With DD-RSH-CAM, we obtain for Mg8SeTe7 (Fmm2, no. 42) (+0.75% biaxial strain in the (100) plane) a theoretical smallest direct gap of 3.439 eV.
Calculations on ZnCdSr2O2S2 (P3m1, no. 156) with LDA yield a theoretical smallest direct gap of 2.181 eV.
With r2SCAN0, we obtain for ReO3-type tungsten trioxide (+4.5% shear strain between [110] and [001]) a theoretical smallest direct gap of 3.665 eV. When unstrained WO3 (P21/c) is measured, the smallest direct gap is 3.5 eV (direct optical gap, photoelectrochemical).
Calculations on Be3MgS3Se (Pmm2, no. 25) with B3PW91 yield a theoretical smallest direct gap of 4.235 eV.
Calculations on AuAgN2O6 (P2, no. 3) with sX-LDA yield a theoretical smallest direct gap of 3.356 eV.
With r²SCAN, we obtain for FeSi-type RuGe (+1.5% uniaxial strain along [001]) (remark: doubtful: the gap is so narrow that the bands may be crossed or inverted) a theoretical smallest direct gap of 0.279 eV. When unstrained RuGe (B20 cubic, P213) is measured, the band gap is 0.15 eV (ceramic, electrical resistivity).
Calculations on Zn6Mg2S5Se3 (P3m1, no. 156) with r2SCANh yield a theoretical smallest direct gap of 2.752 eV.
Calculations on HgP2 (R3m, no. 160) with HSE06 yield a theoretical smallest direct gap of 1.065 eV.
With r2SCAN0, we obtain for tetragonal SrHfO3 (I4/mcm) a theoretical smallest direct gap of 6.835 eV. Experimentally, SrHfO3 (Pnma) has a band gap of 6.1 eV (film, spectroscopic ellipsometry).
With optB88-vdW, we obtain for RhNaCs2F6 (Fm-3m, no. 225) a theoretical smallest direct gap of 1.857 eV.
Calculations on C10H8Br2F2N2Pd (P-1, no. 2) (at 1 GPa) with HSE06 yield a theoretical smallest direct gap of 3.615 eV.
Calculations on In4Ag4Se5S3 (P1, no. 1) (+2% biaxial strain in the (001) plane) with HSE06 yield a theoretical smallest direct gap of 1.262 eV, an energy relative to the unstrained cell of 4.715 meV/atom and a mean in-plane stress, positive in tension of 1.430 GPa.